Compound & Space group & Case & Functional & Remark & Calculated smallest direct gap [eV] & measured \\
\hline
AlB$_{5}$P$_{6}$ & P$\bar{6}$m2, hexagonal & - & r2SCAN+D3(BJ) & doubtful: the gap is so narrow that the bands may be crossed or inverted & 0.136 & - \\
MoHfS$_{4}$ & - & free-standing 2D crystal, isotropic in-plane strain of +1.5% & DFT-r2SCAN & doubtful: the gap is so narrow that the bands may be crossed or inverted & 0.322 & - \\
ZnCdMgO$_{3}$ & Cm, monoclinic & - & HSE06@PBE & - & 2.425 & - \\
lanthanum yttriate (LaYO$_{3}$) & P3m1, trigonal & P = 7.5 GPa & vdW-DF-cx & - & 4.348 & - \\
MgSn$_{5}$O$_{6}$ & P4mm, tetragonal & - & PBE+D3(BJ) & - & 1.549 & - \\
ordered Sn$_{0.5}$Ge$_{0.5}$S$_{0.5}$Se$_{1.5}$ & P3m1, trigonal & uniaxial ε_[1$\bar{1}$00] = +2%, ε$_{⊥}$ = 0 & DFT-HSE06 & - & 1.141 & - \\
post-perovskite magnesium metagermanate & Cmcm, orthorhombic & - & HSE06@PBE & - & 4.539 & MgGeO3 (Pbca): optical gap = 5.68 eV (polycrystal, 295 K, diffuse reflectance) \\
La$_{2}$SSe$_{2}$ & P$\bar{6}$m2, hexagonal & (10$\bar{1}$0) biaxial strain, ε = -1.2% & WC & - & 1.485 & - \\
AgBa$_{2}$Sb & Fm$\bar{3}$m, cubic & - & HSE06@PBE & - & 0.941 & - \\
bridgmanite (magnesium metasilicate) & Pnma, orthorhombic & P = 2.5 GPa & DFT-PBEsol & - & 6.052 & MgSiO3 (enstatite, Pbca) at ambient pressure: band gap = 8.8 eV (300 K, normal-incidence specular reflectance) \\
ordered In$_{0.4}$Al$_{0.6}$P$_{0.4}$As$_{0.6}$ & Cm, monoclinic & uniaxial ε_[001] = +2.4%, ε$_{⊥}$ = 0 & PBE+D3(BJ) & - & 0.842 & - \\
ordered Ta$_{0.5}$Nb$_{0.5}$SbO$_{5}$ & Pm, monoclinic & (100) biaxial strain, ε = +0.75% & DFT-PBEsol & - & 1.841 & - \\
Li2ClBr & R-3m & +1.5% shear strain between [1-100] and [0001] & GW (G₀W₀@PBE) & - & 7.346 & - \\
TaNbN2 & Cm & - & B3LYP & - & 1.770 & - \\
FeSi-type RuGe & - & - & DFT-PBE & doubtful: the gap is so narrow that the bands may be crossed or inverted & 0.234 & band gap = 0.15 eV (B20 cubic, ceramic, electrical resistivity) \\
GaAlB2N4 & Cm & - & HSE06@PBE & - & 5.451 & - \\